formula	space group	system	functional	remark	result	expt.
AgIn₂	R3m, No. 160	uniaxially strained by +1.5% along [112̄0]	GGA-PBE	doubtful: the cells may differ in a second way, such as a distortion that only some of them made, so their differences needn't come from the stated change	average volume per atom 24.0 A^3/atom	unstrained AgIn2 (I4/mcm): volume = 22.17 Å³/atom (diffraction)
ZrTiS₂Se₂	-	2D slab, +2% uniaxial strain along the shortest lattice vector	GGA-PBEsol	-	E_strain 2.238 meV atom⁻¹; 2D uniaxial stress σ (positive in tension) 1.218 N/m	-
TiTaMo2	Imm2	+3% biaxial strain in the (100) plane	GGA-PBEsol	-	length of lattice vector a 3.087 Å; lattice constant b 4.572 Å; c 9.364 Å; D_calc 10.57 g/cc; mean nearest-neighbour distance 2.721 Å; shortest Mo–neighbor distance in the first coordination shell 2.680 Å	-
AuAgPb₃	C2, No. 5	-	r²SCAN	-	average volume per atom 26.3 A^3/atom	-
InAlN₂	Cm, No. 8	-1.2% biaxial strain parallel to (100)	PET-OMAD-S (machine-learned potential)	-	average volume per atom 12.6 A^3/atom	-
Ge₇Si₃	R3m, No. 160	+0.5% biaxial strain parallel to (112̄0)	GGA-PBE	-	E_strain 0.429 meV atom⁻¹; mean in-plane stress σ_∥ (positive = tensile) 0.802 GPa	-
GdN (gadolinium nitride)	Fm3̄m, No. 225	-	GGA-PBEsol	-	average volume per atom 14.9 A^3/atom	volume = 15.62 Å³/atom (diffraction)
cubic gallium nitride	-	pressurized to 1.5 GPa	GGA-PBE	-	ε_s 10.9	GaN (zincblende, F-43m) at ambient pressure: static permittivity = 9.4 (300 K)
KAlTe₂	P3m1, No. 156	-	BLYP	-	E_form -0.73 eV atom⁻¹	-
SbTaP₂I₂	P6̄m2, No. 187	pressurized to 1 GPa	PBE+D3(BJ)	-	average volume per atom 25.8 A^3/atom	-
SrLa₂Cu₂O₆	I4/mmm, No. 139	-	GGA-PBEsol	-	E_form -2.35 eV atom⁻¹	-
W3Mo	C2/m	Immm order	EAM (force field)	-	average volume per atom 15.9 A^3/atom	-
Bi₄Sb₂STe₈	C2/m, No. 12	-	rVV10	-	E_form -0.22 eV atom⁻¹	-
AlB₃N₂P₂	P3m1, No. 156	-	GFN1-xTB (tight binding)	without LO-TO splitting	highest-frequency Γ mode without LO–TO splitting 954 cm⁻¹	-
Zr₂TiVSi₄	Pmmm, No. 47	pressurized to 7.5 GPa	SCAN	-	computed band gap 0.00 eV	-
NaCl-type tin antimonide	-	uniaxially strained by -1% along [001]	WC	-	density of states within about 0.2 eV of the Fermi energy 0.462 states/eV per atom; average Fermi velocity 13.30 10⁵ m/s	-
BiMn₂VO₇	Cm, No. 8	-1% biaxial strain parallel to (001)	PBE+U	-	magnetization M 0.73 μB per atom	-
Mg4SSeTe2	P-42m	-	GGA-PBEsol	-	average volume per atom 28.5 A^3/atom	-
Al₃As₂Sb	P3m1, No. 156	-	revPBE+D3(BJ)	-	m_h* (harmonic average over directions) 0.245 m_e; Hill-averaged shear modulus G_H 37.81 GPa; E_Hill 95.83 GPa; elastic stiffness c11 126.0 GPa; elastic stiffness c12 42.50 GPa	-
L12 FePd₃	-	+0.8% biaxial strain parallel to (110)	MEAM (force field)	-	E_strain 1.340 meV atom⁻¹; mean in-plane stress σ_∥ (positive = tensile) 1.881 GPa	-
Ta₃V₃GaGe	R3, No. 146	-	GGA-PBEsol	-	average volume per atom 15.0 A^3/atom	-
GeSiO4	P2	-0.5% uniaxial strain along [001]	rigid-ion Morse (force field)	-	average volume per atom 14.3 A^3/atom	-
In₃Cu₅O₄	Cm, No. 8	pressurized to 4.5 GPa	SCAN	doubtful	density of states within about 0.4 eV of the Fermi energy 0.176 states/eV per atom	-
Sb₄SSe₂Te₃	Cm, No. 8	+1% biaxial strain parallel to (001)	PBE+D3(BJ)	-	E_strain 1.077 meV atom⁻¹; mean in-plane stress σ_∥ (positive = tensile) 0.627 GPa	-
B2 ZrRu	Pm3̄m, No. 221	-	GGA-PBEsol	-	D_calc 9.452 g/cc; mean nearest-neighbour distance 2.800 Å; length of lattice vector a 3.233 Å; average of the 8 shortest interatomic distances from the Zr site 2.800 Å	a = 3.253 Å (diffraction)
SnPtS₄	P2/m, No. 10	-	PBE+D3(BJ)	-	E_form -0.51 eV atom⁻¹	-
SrMg₅EuSi₃	P4mm, No. 99	-	PBE+U	-	magnetization M 0.71 μB per atom	-
Zn₃SeTe₂	I4̄m2, No. 119	Imm2 ordering	MACE-MPA-0 (machine-learned potential)	-	average volume per atom 27.8 A^3/atom	-
AgInSe2	R-3m	-	GGA-PBEsol	-	density of states within about 0.2 eV of the Fermi energy 0.329 states/eV per atom; average Fermi velocity 4.713 10⁵ m/s; structural energy difference relative to the I4̄2d form 45.28 meV atom⁻¹	-
PbSe	-	sheet, +2% biaxial strain in its plane	GFN1-xTB (tight binding)	-	frequency of the lowest Γ-point optical mode (negative values denote imaginary frequencies) -35.80 cm⁻¹	-
Y₃Sc₂AlN₆	P3m1, No. 156	-3% biaxial strain parallel to (0001)	GGA-PBE	-	mean in-plane stress σ_∥ (positive = tensile) -13.46 GPa	-
CrNiTe₂	P3̄m1, No. 164	uniaxially strained by +3% along [112̄0]	GGA-PBEsol	-	mean strain normal to the load axis -0.961 %	-